Calculated properties

orthorhombic CaPtGa$_2$(001) surface (Cmcm), slab thickness = 13.8 Å by hybrid DFT (HSE06) (remark: doubtful: it includes the strain energy of another functional's geometry) → surface energy 1.1 J/m2
rhombohedral Sc$_4$IrNi$_2$ (R$\bar{3}$m), H$_{i}^{0}$, supercell of 28 atoms by hybrid DFT (HSE06) → density of states within about 0.4 eV of the Fermi level 0.392 states/eV per atom
monoclinic Cd$_3$O$_2$S (Cc) by DFT (r2SCAN) → lattice constant a 6.493 Å, lattice constant b 11.37 Å, lattice constant c 6.448 Å
tetragonal Fe$_2$Ge(110) surface (I4/mmm), slab thickness = 10.8 Å by HISS (remark: doubtful: the cells may be in different spin or electronic states, so their differences needn't come from the stated change) → density of states within about 0.2 eV of the Fermi level 0.209 states/eV per atom, spin polarisation near the Fermi level 10.18 %, largest spin moment on one atom 3.226 μB
MgBi2O6 (P42/mnm), Na substituting for Bi, 1 in 8 by DFT (r2SCAN) → lattice constant a 4.857 Å, lattice constant c 9.861 Å, mean distance from the doped site to its 6 nearest neighbours 2.264 Å, change in volume per atom 1.603 %
In6GaBi (P4/mmm), Sn substituting for In (next to 4 Ga and 8 In), 1 in 24 by hybrid DFT (HSE06) → density of states within about 0.4 eV of the Fermi level 0.425 states/eV per atom
monoclinic Fe$_8$Pt$_2$NiPd (C2/m) by DFT (PBEsol) → mean distance from Ni to its 12 nearest neighbours 2.589 Å, mean distance from Pd to its 12 nearest neighbours 2.614 Å
tetragonal Co$_2$NiCu(100) surface (I$\bar{4}$m2), slab thickness = 7.0 Å by HSE12s (remark: doubtful) → work function 4.0 eV
monoclinic SnZr$_2$STe$_4$Se (Cm) by DFT (PBEsol) → mean distance from Zr to its 6 nearest neighbours 2.789 Å
rhombohedral MgNi$_4$P$_2$(11$\bar{2}$0) surface (R$\bar{3}$m), slab thickness = 9.4 Å by hybrid DFT (HSE06) → work function 4.7 eV
orthorhombic Al$_4$PAs$_3$ (Pmn2$_1$), Zn$_{Al}$ (site 3 of 4), 1 of 16 replaced by DFT (PBEsol) → calculated widest gap near the Fermi level 1.246 eV, calculated gap between filled and empty levels 0.000 eV
ScHfIrPd (F-43m), neutral Hf-on-Pd antisite, 32-atom cell by DFT (PBEsol) → density of states within about 0.4 eV of the Fermi level 0.771 states/eV per atom
hexagonal BiSeBr (bismuth selenide bromide) (P6$_3$mc), 2D slab, 4L by PBEsol+D3 → calculated smallest direct gap 0.831 eV [experiment: BiSeBr (Pnma): smallest direct gap = 1.54 eV (film, room-temperature photoluminescence peak)]
Cr12AlGaGe2 (Fm-3) by DFT (PBEsol) → volume 12 Å³/atom
GaB3N3P (P3m1) by hybrid DFT (HSE06) → formation energy -0.4 eV/atom
tetragonal Pt$_4$NiAg(110) surface (P4/mmm), slab thickness = 7.8 Å by HSE03 → density of states within about 0.2 eV of the Fermi level 0.453 states/eV per atom, spin polarisation near the Fermi level -5.43 %, largest spin moment on one atom 1.404 μB
hexagonal ZrIrAs (P$\bar{6}$m2) by rMS-RPBEl → density of states within about 0.2 eV of the Fermi level 0.210 states/eV per atom, mean Fermi velocity 4.499 10⁵ m/s
tetragonal Nb$_5$WGa$_2$ (P$\bar{4}$m2) by DFT (r2SCAN) → density 9.719 g/cm³, mean distance to the nearest neighbour 2.600 Å, lattice constant a 5.092 Å, lattice constant c 5.192 Å, mean distance from W to its 14 nearest neighbours 2.960 Å, mean distance from Nb to its 14 nearest neighbours 2.982 Å
orthorhombic Ti$_3$NbC$_2$N$_2$ (Cmmm), V$_{C}^{0}$, supercell of 32 atoms by r²SCAN+SOC → density of states within about 0.4 eV of the Fermi level 0.370 states/eV per atom
tetragonal Cs$_2$GeF$_2$Br$_4$ (I4/mmm) by hybrid DFT (HSE06) → formation energy -1.8 eV/atom
triclinic Ta$_3$W$_3$Mo$_2$ (P$\bar{1}$), Mo$_{Ta}^{0}$ (next to 8 W), 32-atom simulation cell, with respect to the elemental phases by PET-MAD-S 1.6 (machine-learned potential) → formation energy 0.1 eV
trigonal InAl$_5$AsSb$_5$ (P3m1), Cd$_{Al}$ (site 1 of 5), 1 of 20 replaced by DFT (r2SCAN) → lattice constant a 4.367 Å, lattice constant c 21.39 Å, mean distance from the doped site to its 4 nearest neighbours 2.773 Å, change in volume per atom 0.581 %
triclinic Zr$_2$TaSe$_5$Te (P1), V$_{Ta}^{0}$, 36-atom simulation cell, with respect to the elemental phases by r²SCAN+D3(BJ) → formation energy 2.8 eV
tetragonal Rh$_3$NiAl$_4$ (P4/mmm), Co$_{Rh}$ (14-fold site), 1 of 12 replaced by PET-OMat-S (machine-learned potential) → substitution energy 1.1 eV
monoclinic Pb$_3$SnSe$_2$Te$_2$ (Cm) by hybrid DFT (HSE06) → calculated smallest direct gap 0.846 eV
Mg2Pt6B (P4/mmm) by SCAN+rVV10 → density of states within about 0.4 eV of the Fermi level 0.488 states/eV per atom
MgSc2Hf (R-3m) by r²SCAN+SOC → volume 24 Å³/atom
tetragonal Mg$_2$Cd$_2$ZnTe$_5$ (I$\bar{4}$m2), In$_{Cd}$, doped with 10% indium by DFT (r2SCAN) → lattice constant a 4.551 Å, lattice constant c 32.42 Å, mean distance from the doped site to its 4 nearest neighbours 2.946 Å, change in volume per atom 0.813 %
orthorhombic Ba$_2$WO$_5$ (Pnma), Li$_{W}$, 1 of 4 replaced by DFT (PBEsol) → net spin moment of the cell 1 μB, largest spin moment on one atom 0.269 μB
tetragonal Sc$_3$HfCu$_2$ (P4/mmm), V$_{Cu}^{0}$, supercell of 24 atoms by DFT (r2SCAN) → mean outward shift of the defect site's first shell of neighbours -0.029 Å, largest shift of a host atom 0.064 Å
cubic CsVCl$_6$ (F$\bar{4}$3m), Ge$_{V}$, 1 of 4 replaced by DFT (r2SCAN) → substitution energy 3.2 eV
rhombohedral Mn$_3$Fe$_4$ (R3), Ru$_{Fe}$ (site 2 of 2), 1 of 20 replaced by rMS-RPBEl → density of states within about 0.4 eV of the Fermi level 1.166 states/eV per atom, spin polarisation near the Fermi level -29.24 %, net spin moment of the cell 103 μB, largest spin moment on one atom 3.505 μB